{"formula": "WO3", "sg": "#113", "xc": "DFT-PBEsol", "remark": "doubtful", "hole mass (harmonic mean over directions) [m_e]": 1.676}
{"formula": "Cs4HClBr2", "sg": "P2/m", "xc": "vdW-DF-C09", "bulk modulus [GPa]": 13}
{"formula": "sudovikovite (PtSe2)", "case": "+1.12% shear strain between [1-100] and [11-20]", "xc": "DFT (LDA)", "density of states within about 0.2 eV of the Fermi level [states/eV per atom]": 0.281, "mean Fermi velocity [10⁵ m/s]": 4.499, "energy relative to the unstrained cell [meV/atom]": 0.470, "shear stress [GPa]": 0.677}
{"formula": "δ-GaSe", "sg": "P63mc", "xc": "GLLB-SC", "calculated smallest direct gap [eV]": 1.734, "experiment": "GaSe (P63mc): band gap = 3.0 eV (film, 2 layers, 77 K, scanning tunnelling spectroscopy)"}
{"formula": "Bi3SbSeTe5", "sg": "#160", "xc": "HSE06+D3", "lattice constant a [Å]": 4.305, "lattice constant c [Å]": 61.56, "density [g/cm³]": 7.390, "mean distance to the nearest neighbour [Å]": 3.022, "shortest distance from Sb to its first shell of neighbours [Å]": 2.989, "longest distance from Sb to its first shell of neighbours [Å]": 3.142}
{"formula": "La3Y2LuO9", "sg": "#156", "xc": "DFT (r2SCAN)", "mean electron mass [m_e]": 2.17}
{"formula": "Li4Ag", "sg": "#87", "xc": "DFT (r2SCAN)", "density [g/cm³]": 2.662, "mean distance to the nearest neighbour [Å]": 2.814, "lattice constant a [Å]": 6.385, "lattice constant c [Å]": 4.150, "mean distance from the Li site to its 12 nearest neighbours [Å]": 2.888}
{"formula": "CoAl5", "sg": "#123", "xc": "DFT-PBEsol", "remark": "without LO-TO splitting", "top optical phonon [cm-1]": 335}